Calculated properties

* FeB2O4 [C2221]: r²SCAN+U volume per atom 8.6 Å^3/atom
* B2Ca3F4O4 [No. 5]: r²SCAN+rVV10 crystallographic density Dx 2.97 g/cc, E_compound − E_competing phases 38 meV/atom, crystal binding energy relative to isolated atoms 6.17 eV atom⁻¹
* IN3Rb2 [No. 127]: HSE06 computed bandgap 5.32 eV
* I9Y [No. 167]: r²SCAN+rVV10 volume per atom 45.1 Å^3/atom
* KEu2InSe4 [Cmmm]: r²SCAN+rVV10 enthalpy of formation -1.67 eV atom⁻¹
* NbNiP2 [No. 62]: r²SCAN volume per atom 13.7 Å^3/atom; vs experimental value: volume 13.78 Å³/atom (diffraction)
* InS2Y [No. 166]: HSEsol enthalpy of formation -1.57 eV atom⁻¹
* TlInS2 [I4/mcm], element: Tl: a learned potential, harmonic, on a structure that the potential relaxed and DFT didn't lowest Γ-point optical phonon frequency from a machine-learned potential (negative if imaginary) 4 cm^-1, highest zone-centre mode wavenumber from an ML force field neglecting LO/TO splitting 345 cm^-1, MLIP-predicted frequency of the softest cell-doubling mode (negative for an unstable mode) -4 cm^-1, phonon ω_max (MLIP) 345 cm^-1